Calculated properties

- Ru3RhAl4 [P4/mmm], (110) surface, 10.5 Å film: r2SCAN meta-GGA electronic density of states near the Fermi level (within about 0.2 eV) 0.733 states/eV per atom
- monoclinic SnIn2GeTe4 [No. 10], neutral germanium antisite on the indium site (site 2 of 2), 32-atom cell, from the pure elements: GGA-PBEsol defect formation energy 0.35 eV
- MgSn5Te6 [C2/m], (010) surface, 19.8 Å film: HSE06 hybrid DFT (remark: doubtful: it includes the strain energy of another functional's geometry) E_surf 0.28 J/m^2
- beta-lithium orthophosphate [No. 31], bromine at the oxygen position (site 3 of 3), 1 in 16: AM05 (remark: doubtful: it includes the strain energy of another functional's geometry) ΔE_sub 5.99 eV
- Ca4AuGa3 [Pmm2], Ag substituting for Au, 1 in 4: SevenNet-l3i5 (machine-learned potential) (remark: doubtful: it relaxed to a cell whose proportions differ from the given one's by over 8%) ΔE_sub 1.14 eV
- orthorhombic TiInAgS3 [No. 63]: GGA-PBEsol isotropic shear modulus μ (Hill approximation) 25.83 GPa, Young's modulus (Voigt–Reuss–Hill average) 67.95 GPa, Voigt-Reuss-Hill Poisson ratio ν_VRH 0.315, longitudinal sound speed in the polycrystalline material 4.433 km/s, transverse sound velocity vt of the polycrystalline aggregate 2.302 km/s, elastic-constant Debye temperature TD 278.8 K
- Fe6PtPdNi2 [P4mm], (110) surface, 5.6 Å film: HSEsol (remark: doubtful) spin polarization near EF -30.82 %
- Al2Se3 [Imm2], (110) surface, 18.1 Å film: r2SCAN meta-GGA E_surf 0.45 J/m^2
- tetragonal SnAg2BeS4 [No. 82]: DD-RSH-CAM computed widest band gap in the vicinity of the Fermi level 2.468 eV, computed HOMO-LUMO gap 2.468 eV
- Hf2S [P-3m1]: r2SCAN meta-GGA cell parameter a 3.429 Å, c lattice constant 5.690 Å
- monoclinic ZrSnBr6 [No. 12], antimony at the tin position, 1 in 4: r2SCAN+D3(BJ) cell parameter a 7.049 Å, lattice constant b 11.52 Å, c lattice constant 6.961 Å, average bond length at the dopant site (6 nearest neighbors) 2.988 Å, ΔV/V (per-atom volumes) 1.329 %
- trigonal silver thioaluminate (AgAlS2) [No. 156], mercury at the aluminum position, 1 in 9: GGA-PBEsol ΔE_sub 3.56 eV
- Ti3Mo2Pt [P4/mmm]: GGA-PBEsol bulk modulus B 196 GPa
- ScNbPd14 [P4/mmm]: GGA-PBEsol electronic density of states near the Fermi level (within about 0.4 eV) 1.018 states/eV per atom
- orthorhombic PtSi [Pnma]: r2SCAN meta-GGA cell parameter a 5.617 Å, lattice constant b 3.613 Å, c lattice constant 5.943 Å, theoretical density 12.29 g/cc, average nearest-neighbor distance ⟨dNN⟩ 2.416 Å, mean separation ⟨d⟩ between platinum and its 10 closest neighbors 2.679 Å [measured: a = 5.577, b = 3.587, c = 5.916 Å (diffraction, on the paper's own axes), density = 12.394 g/cm³ (MnP type, X-ray density)]
- trigonal AlLaSi2(11-20) [No. 164], 10.4 Å film: HISS+SOC computed band gap 0.00 eV
- monoclinic W6Ta5Hf [No. 12], neutral missing tantalum atom (site 2 of 3), 24-atom cell: HSE06 hybrid DFT electronic density of states near the Fermi level (within about 0.4 eV) 0.768 states/eV per atom
- orthorhombic ordered Hg0.5Zn0.5Te [No. 31], antimony at the tellurium position (next to 3 Hg and 1 Zn), 1 in 16: GGA-PBEsol computed HOMO-LUMO gap 0.000 eV
- Ca2LuSbO6 [R-3], (11-20) surface, 11.4 Å film: HSE06 hybrid DFT computed direct band gap 3.987 eV
- MAX-phase GaTa2C, arsenic at the gallium position, 1 in 8: HSE06 hybrid DFT electronic density of states near the Fermi level (within about 0.4 eV) 0.316 states/eV per atom
- monoclinic MoSc5N6(010) [No. 12], 14.0 Å film: HSE12s computed band gap 0.00 eV
- monoclinic Sn2VTi2S10 [No. 12], 2D slab, 2 layers: HSEsol highest spin moment of any atom 1.069 μ_B
- Sr2AuSb [Fm-3m]: PET-OMat-S (machine-learned potential) volume 31.1 Å³/atom
- MgAl2O4 spinel [Fd-3m], Lu substituting for Mg, 1 in 8: PET-OMat-S+D3(BJ) (machine-learned potential) ΔE_sub -0.39 eV